Simulation summary

formula; space group; theory; result; measured
Gd2Zn2In; P4/mbm; GGA-PBEsol; "calculated density 8.357 g/cm3; mean NN distance 2.757 Å; cell length a 7.098 Å; lattice constant c 4.417 Å; mean first-shell distance at the Zn site 2.489 Å"; -
CaCu2Si2; I4/mmm; r²SCAN; "calculated density 4.609 g/cm3; mean NN distance 2.525 Å; cell length a 4.045 Å; lattice constant c 9.836 Å; average of the 4 shortest interatomic distances from the Cu site 2.389 Å"; a = 4.04, c = 10 Å (diffraction)